C9H5F3MoO3 (space group P1), pressurized to 2 GPa | r²SCAN+D3(BJ) | first-shell H bond distance (max.) 1.076 Å
Nb2MoSe4Te2 (space group P3m1) | r²SCAN | density of states within about 0.2 eV of the Fermi energy 0.750 states/eV per atom
Na2SiMoN4 (space group I-4) | GGA-PBEsol | low-frequency dielectric constant 13
Ta3Pd2 (space group I4/mmm) | r²SCAN | density of states within about 0.2 eV of the Fermi energy 0.657 states/eV per atom
C4H6N4O3S2 (space group P-1) | r²SCAN+D3(BJ) | V/N 10 Å^3/atom [lab value: volume = 10.81 Å³/atom (100 K, diffraction)]
RbLaS2 (space group R-3m), in the unit cell of RbLaSe2 | WC (remark: doubtful) | mh* (harmonic average over directions) 0.819 mₑ
MoCo7 (space group P-6m2) | GGA-PBEsol | total magnetic moment per atom 0.9 μB per atom
AuCu3-type YTl3 (space group Pm-3m) | MACE-MPA-0 (machine-learned potential) | V/N 27 Å^3/atom [lab value: volume = 25.63 Å³/atom (diffraction)]